Calculated properties

Crystal & Symmetry & System & Method & Remark & Result & lab value \\
\hline
orthorhombic RaSr$_{2}$PdO$_{5}$ & No. 71 & +1.6% [010] uniaxial strain & HSE06 & doubtful & calculated E$_{gap}$ 1.1 eV & - \\
Pb2ZnO2Cl2 & C2/m & on the lattice of Sn2ZnO2Cl2 & r2SCAN & - & orientationally averaged effective hole mass (harmonic average) 1.155 m_e & - \\
cubic IrPd$_{3}$ & No. 221 & - & PET-OMat-S (machine-learned potential) & - & bulk modulus 191 GPa & - \\
rhombohedral CaSrSTe & No. 160 & - & PBEsol & - & ΔH$_{f}$ -1.9 eV atom⁻¹ & - \\
cubic perovskite BaZrO$_{3}$ & - & - & r2SCAN & - & ΔH$_{f}$ -3.7 eV atom⁻¹ & formation enthalpy -3.6886 eV/atom (298 K) \\
rhombohedral Ba$_{2}$SrCu$_{3}$As$_{3}$ & No. 155 & R32 configuration, 42% heteroatomic pairs & r2SCAN+SOC & - & density of electronic states g(E) within roughly 0.4 eV on either side of the Fermi level 0.221 states/eV per atom; relative energy taking the R32 atomic ordering with 67% unlike-species pairs as zero -4.536 meV per atom & - \\
cubic TaNi & No. 221 & in the unit cell of TaCu & MS2 & - & density of electronic states g(E) within roughly 0.2 eV on either side of the Fermi level 1.207 states/eV per atom; spin polarization ratio near the Fermi energy -0.43 %; maximum local spin moment 0.271 Bohr magnetons & - \\
trigonal ZrCo$_{2}$As$_{2}$ & No. 164 & in the unit cell of ZrCo$_{2}$P$_{2}$ & r2SCAN & doubtful: the average over energy may be far from the value at the Fermi level itself, and can even change the other way & density of electronic states g(E) within roughly 0.2 eV on either side of the Fermi level 0.782 states/eV per atom & - \\
trigonal VMo$_{2}$Se$_{2}$Te$_{4}$ & No. 156 & - & PBEsol & - & calculated E$_{gap}$ 0.0 eV & - \\
BaSrO2 & P4/mmm & - & r2SCAN & - & polycrystalline shear modulus in the Voigt-Reuss-Hill approximation 45.61 GPa; modulus of elasticity (Hill average) 115.6 GPa; elastic stiffness constant C$_{11}$ 141.9 GPa; elastic stiffness constant C$_{12}$ 57.58 GPa; elastic stiffness constant C$_{13}$ 48.61 GPa & - \\
cubic Ba$_{2}$CoPO$_{6}$ & No. 225 & spins antiparallel between neighbouring (001) planes & HSE12s & - & calculated E$_{gap}$ 2.7 eV & - \\
trigonal CrMo$_{2}$O$_{8}$ & No. 164 & - & LDA & - & density of electronic states g(E) within roughly 0.4 eV on either side of the Fermi level 0.294 states/eV per atom; spin polarization ratio near the Fermi energy 98.04 %; maximum local spin moment 1.703 Bohr magnetons & - \\
triclinic Li$_{2}$HAsS$_{4}$ & No. 1 & in the unit cell of Li$_{2}$HPS$_{4}$ & r2SCAN & - & orientationally averaged effective hole mass (harmonic average) 1.483 m_e & - \\
K2LaRuO6 & Fm-3m & - & SCAN & - & calculated E$_{gap}$ 0.0 eV & - \\
CaCrRh2 & P4/mmm & - & r2SCAN-L & - & net magnetic moment μ 0.6 Bohr magnetons per atom & - \\
FePt2Co6 & C2/m & - & MACE-MPA-0 (machine-learned potential) & - & lowest zone-center optical phonon frequency (negative if imaginary) 95.45 1/cm & - \\
tetragonal Hf$_{2}$MoPb & No. 123 & - & MACE-MPA-0 (machine-learned potential) & - & lowest zone-center optical phonon frequency (negative if imaginary) 60.91 1/cm & - \\
rhombohedral Fe$_{2}$AsI & No. 160 & - & MACE-MPA-0 (machine-learned potential) & - & atomic volume 23 Å3/atom & - \\
GeCl3 & R-3 & - & BEEF-vdW & - & calculated E$_{gap}$ 3.6 eV & - \\
tetragonal BaMnAl$_{6}$ & No. 123 & - & HSE06 & doubtful: it relaxed to a cell whose proportions differ from the given one's by over 8%; without LO-TO splitting & highest phonon wavenumber at q = 0 (without LO–TO splitting) 349 1/cm & - \\
tetragonal Zn$_{3}$Se$_{2}$Te & No. 119 & +2% [100] uniaxial strain & r2SCAN & - & orientationally averaged effective hole mass (harmonic average) 0.268 m_e; median of the optical transition energies 5.444 eV; strain energy 2.231 meV per atom; uniaxial stress (tension positive) 1.419 GPa & - \\
alpha-B$_{2}$O$_{3}$ & No. 152 & relaxed from P3121 & PBEsol & - & atomic volume 9 Å3/atom & volume 9.05 Å³/atom (diffraction) \\
tetragonal Co$_{2}$Ni$_{9}$As & No. 123 & ε$_{biax}$ = -2.4% in the (001) plane, all other strains zero & PBEsol+DMFT & - & maximum long-time d-shell magnetic moment in the paramagnetic phase 1.242 Bohr magnetons; largest instantaneous d-shell moment m$_{inst}$ 1.730 Bohr magnetons; quasiparticle mass renormalization 2.441 & - \\
TaNb5C6 & R32 & -0.5% biaxial strain in the (0001) plane & r2SCAN & - & atomic volume 13 Å3/atom & - \\
trigonal Ti$_{4}$ZrSe$_{10}$ & No. 164 & - & LDA & - & calculated E$_{gap}$ 0.0 eV & - \\
trigonal TaMoS$_{2}$Te$_{2}$ & No. 156 & - & r2SCAN+D3(BJ) & - & density of electronic states g(E) within roughly 0.4 eV on either side of the Fermi level 0.485 states/eV per atom & - \\
monoclinic In$_{3}$Ga$_{2}$N$_{5}$ & No. 12 & - & PBEsol+D3(BJ) & doubtful: it includes the strain energy of another functional's geometry & ΔH$_{f}$ -0.2 eV atom⁻¹ & - \\
tetragonal BaCrO$_{4}$ & No. 88 & pressurized to 5 GPa & B1WC & - & calculated E$_{gap}$ 4.0 eV & BaCrO4 (Pnma) at ambient pressure: band gap 2.6 eV \\
M-carbon (C) & No. 12 & - & GW (G0W0 from PBEsol) & - & calculated E$_{gap}$ 4.8 eV & C (diamond, Fd-3m): band gap 5.3 eV (300 K) \\
monoclinic CoPdHf$_{3}$Si$_{4}$ & No. 8 & - & PBEsol & - & atomic volume 15 Å3/atom & - \\
monoclinic NbMoSe$_{4}$ & No. 6 & - & vdW-DF & - & atomic volume 24 Å3/atom & - \\
tetragonal RuFe$_{2}$ZnC & No. 123 & pressurized to 5 GPa & r2SCAN & - & net magnetic moment μ 0.9 Bohr magnetons per atom & - \\